compound  space group  case  method  remark  result  experimental value
Mg2Pt  C2/c  -  DFT (r2SCAN)  -  heat of formation -0.65 eV per atom  Mg2Pt (I4/mcm): formation enthalpy = -0.676 eV per atom (at 298 K, by solution calorimetry)
ordered GaSe0.75S1.25  P1, #1  -  DFT (r2SCAN)  -  maximum first-shell bond length around gallium 2.472 Å  -
Bi2O2Se  I4/mmm, #139  strained +4.5% in shear between [001] and [110]  hybrid DFT (HSE06)  -  frequency of the lowest Γ-point optical mode (negative values denote imaginary frequencies) 28.82 cm-1  -
KS8  I4/mmm, #139  -  MACE-MPA-0 (machine-learned potential)  without LO-TO splitting  highest phonon wavenumber at q = 0 (without LO–TO splitting) 651 cm-1  -
BeSe  P-3m1, #164  -  DD-RSH-CAM  -  theoretical Eg 4.35 eV  BeSe (F-43m): band gap = 4.0 eV
RaPbSO6  P312  -  r²SCAN+rVV10  -  atomic volume 15.1 A^3/atom  -
tetragonal rutile SnO2  -  -  PET-OMAD-S (machine-learned potential)  -  modulus of rigidity (Hill average) 47.76 GPa; E_VRH 131.8 GPa; elastic stiffness c11 187.1 GPa; elastic stiffness c12 185.6 GPa; elastic stiffness c13 136.5 GPa; elastic stiffness c33 387.4 GPa  shear modulus = 101.8 GPa (rutile), Young's modulus = 263 GPa (298 K), C11 = 261.7 GPa (single crystal), C12 = 177.2 GPa (cassiterite (rutile structure), 298 K), C13 = 156 GPa (single crystal, ultrasonic pulse superposition), C33 = 449.6 GPa (single crystal)
Lu2Mg  P6_3/mmc, #194  -  DFT (PBEsol)  -  density of electronic states g(E) within roughly 0.2 eV on either side of the Fermi level 1.169 states/eV per atom; modulus of rigidity (Hill average) 27.41 GPa; E_VRH 68.55 GPa; elastic stiffness c11 89.70 GPa; elastic stiffness c12 28.66 GPa; elastic stiffness c13 20.17 GPa  -
LaRhSn3  I4mm  -  PET-OMAD-S (machine-learned potential)  -  bulk modulus K 81 GPa  -
W2V2CN3  Pm, #6  -  PET-MAD-S 1.6 (machine-learned potential)  without LO-TO splitting  highest phonon wavenumber at q = 0 (without LO–TO splitting) 671 cm-1  -
TaIn2F8  C2/m  -  r²SCAN+rVV10  -  frequency of the lowest Γ-point optical mode (negative values denote imaginary frequencies) -134.0 cm-1  -
W2IrRu  P4/mmm, #123  -  PET-OMAD-S (machine-learned potential)  -  elastic stiffness c44 175.5 GPa; Poisson's ratio (Voigt–Reuss–Hill average) 0.306; vL (polycrystal) 5.240 km/s; vt (polycrystal) 2.771 km/s; θD^el 377.1 K  -
In2CuO4  I4/mmm  -  TM  -  atomic volume 11.6 A^3/atom  -
SrNiBr6  R-3m, #166  -  hybrid DFT (HSE06)  doubtful: it relaxed to a cell whose proportions differ from the given one's by over 8%  heat of formation -1.04 eV per atom  -
NiO  R-3m, #166  -  PET-OMat-S (machine-learned potential)  -  atomic volume 9.4 A^3/atom  NiO (Fm-3m): volume = 9.11 Å³/atom (diffraction)
Ag2ZnPbSe4  I-42m, #121  at p = 3 GPa  r²SCAN+D3(BJ)  -  density of electronic states g(E) within roughly 0.2 eV on either side of the Fermi level 0.194 states/eV per atom  -